Calculated properties

BiIn(11-20) surface (space group P-6m2), 8.6 Å film by DFT-r2SCAN -> calculated band gap 0.00 eV
CdHg2S3 (space group Imm2), (100) surface, 12.4 Å film by DFT-HSE06 -> calculated band gap 1.56 eV
CsZnInP2 (space group C2/m) by DFT-PBEsol -> calculated band gap 0.75 eV
SnS(100) surface (space group I4/m), 16.6 Å film by rev-vdW-DF2 -> calculated band gap 1.25 eV; vs experimental value: bulk SnS (orthorhombic, Pnma): band gap = 1.08 eV (single crystal, 300 K, indirect, optical absorption)
CuP2BiSe6 (space group R-3), sheet, 2 layers by HSE06+D3 -> calculated band gap 2.24 eV; vs experimental value: bulk CuP2BiSe6 (P-31c): band gap = 1.2 eV (powder, 295 K, diffuse reflectance)
ZrTiI4 (space group Cm), sheet, 2 layers by r2SCAN+D3(BJ) -> calculated band gap 0.23 eV
InMg<sub>2</sub>Ca<sub>8</sub>(010) surface (space group Imm2), 8.8 Å film by DFT-r2SCAN -> calculated band gap 0.00 eV
AlPd<sub>3</sub>Sc<sub>2</sub>(10-10) surface (space group P-3m1), 11.7 Å film by HSEsol -> calculated band gap 0.00 eV
Ni<sub>3</sub>Pt<sub>4</sub>W<sub>2</sub> (space group C2/m) by PBEsol+DMFT -> calculated band gap 0.00 eV
α-RuI<sub>3</sub> (space group R-3), two-dimensional crystal, 2 layers by TM -> calculated band gap 0.00 eV
(001)-oriented Cu2LiKCl4 surface (space group I222, no. 23), 12.0 Å film by HISS -> calculated band gap 4.60 eV
Pd<sub>4</sub>PtRh, film with its surfaces parallel to the (001) planes, about 13 Å thick (on the ordered crystal's own axes), with Ag for the outermost Pd by HSE12s -> calculated band gap 0.00 eV
Sc2Co3Al (space group P63/mmc), (10-10) surface, 4.3 Å film by DFT-PBEsol -> calculated band gap 0.00 eV
HgAgCuSiSe<sub>2</sub>Te<sub>2</sub> (space group Aem2) by DFT-r2SCAN -> calculated band gap 0.61 eV
Hf<sub>2</sub>PSe<sub>2</sub> (space group R-3m), two-dimensional crystal, 1 layer by HSE06+D3(BJ) -> calculated band gap 0.00 eV
NaO<sub>3</sub>(010) surface (space group Imm2), 16.2 Å film by vdW-DF -> calculated band gap 0.00 eV